Calculated properties

r²SCAN predicts that CaTe (Pm-3m) (at 1 GPa) has a V/N of 29.5 Å^3/atom. Measurements on CaTe (Fm-3m) at ambient pressure find a volume of 31.93 Å³/atom (diffraction).